First-principles data

When VPF (Cmmm) is calculated with DFT (PBE) (remark: not the ground state), the net spin moment is 0.37 Bohr magnetons per atom.
We ran vdW-DF-cx on CrPtS4 (P2/m) (+3% biaxial strain in the (100) plane) and found that its net spin moment is 0.42 Bohr magnetons per atom.
When CdMn2Te3 (P3m1) (-2% uniaxial strain along [0001]) is calculated with HSE06 hybrid DFT, the net spin moment is 0.00 Bohr magnetons per atom.
When BaSrReSnO6 (P3m1) (on the lattice of BaSrMnSnO6) is calculated with DFT (PBEsol), the net spin moment is 0.30 Bohr magnetons per atom.
When NaCoF4 (Cmmm) (-0.5% biaxial strain in the (001) plane) is calculated with DFT (PBEsol), the net spin moment is 0.67 Bohr magnetons per atom.
We ran PW91 on antiperovskite tetracobalt nitride (on the lattice of Mn4N) and found that its net spin moment is 1.24 Bohr magnetons per atom.
Measurements on unstrained Fe0.5Co0.5 (Pm-3m) find a saturation moment per atom of 2.42 μB (magnetization). When CoFe (Pm-3m) (-2% uniaxial strain along [111]) is calculated with WC, the net spin moment is 2.20 Bohr magnetons per atom.
Experimentally, BiCrO3 (C2/c) has a saturation moment per atom of 0.01 μB (in a saturating field, approximate weak net moment of antiferromagnet, below 120 K). When bismuth chromite (Pnma) is calculated with r2SCAN meta-GGA, the net spin moment is 0.00 Bohr magnetons per atom.
When Bi4MnO8 (P6_3mc) is calculated with PBE+U, the net spin moment is 0.26 Bohr magnetons per atom.
We ran PBE+U on CaZnFe4O8 (R3m) and found that its net spin moment is 0.71 Bohr magnetons per atom.
We ran DFT (PBE) on TiAgCoAl (P4mm) and found that its net spin moment is 0.18 Bohr magnetons per atom.
When L12 Pt3Ni (Pm-3m) is calculated with DFT (PBEsol) (remark: not the ground state; doubtful), the net spin moment is 0.25 Bohr magnetons per atom.